monoclinic InScO3 [C2/m, No. 12] by r2SCAN -> average volume per atom 12.7 Å³/atom
rutile-type IrO2 by PBEsol -> average volume per atom 10.5 Å³/atom; vs experiment: volume = 10.68 Å³/atom (diffraction)